compound, space group, case, lab value, functional, result
Al1 O2 Rb1, Fd-3m, with the lattice vectors of CsAlO2, -, PBEsol, bulk modulus B 85 GPa
In1 Li7 O4, C2/m, -, -, PBE, "⟨dNN⟩ (Li site, 2-fold coordination) 1.841 Å"
Al2 As1 Bi1, R3m, -, -, PBE+D3(BJ), heat of formation -0.06 eV atom⁻¹
AgCu2In, F-43m, at 4 GPa, -, PBEsol, volume 14.6 Å3/atom
2H-WS2, P63/mmc, -, volume = 17.68 Å³/atom (diffraction), rev-vdW-DF2, volume 18.0 Å3/atom
Ag1 As1 Cl1 In1, P3m1, ε_biax = +2% in the (0001) plane, -, PET-MAD-S 1.6 (machine-learned potential), volume 28.7 Å3/atom
Ag6 Al1 Co5, P3m1, -, -, PET-OMat-S (machine-learned potential), min. optical phonon freq. at Γ (imag. as negative) 19.72 cm⁻¹
Co1 F4 K2, Fmmm, -, Co1 F4 K2 (I4/mmm): density = 3.22 g/cm³, PBE, "mass density 3.158 g/cm^3; mean NN distance 2.212 Å; unit cell dimension a 5.854 Å; lattice parameter b 5.855 Å; unit-cell parameter c 13.08 Å; ⟨dNN⟩ (Co site, 6-fold coordination) 2.052 Å"
Co6 Ni1 Pt1, P-6m2, -, -, EAM (force field), volume 11.4 Å3/atom
Ge2 Sb1 Sc1 Te5, P3m1, "(0001) plane strained biaxially by -2.4%, remaining dimensions unchanged", -, rVV10, mean NN distance 2.927 Å; distance from tellurium to the closest atom in its first coordination shell 2.894 Å; longest center-to-vertex distance in the Te coordination polyhedron 3.127 Å
ZrVW, Imma, -, -, PBE, volume 17.6 Å3/atom
SC16 GaAs, -, -, "GaAs (F-43m): Knoop hardness = 7.5 GPa, longitudinal speed of sound = 5150 m/s, transverse speed of sound = 3.35 km/s (single crystal, 300 K, piezoelectrically active shear mode); GaAs (zincblende, F-43m): Debye temperature = 345 K (0 K, from elastic constants)", r2SCAN+rVV10, empirical-model Hv 7.933 GPa; polycrystalline longitudinal sound velocity 5.006 km s⁻¹; vt (polycrystal) 3.018 km s⁻¹; ΘD (elastic) 361.1 K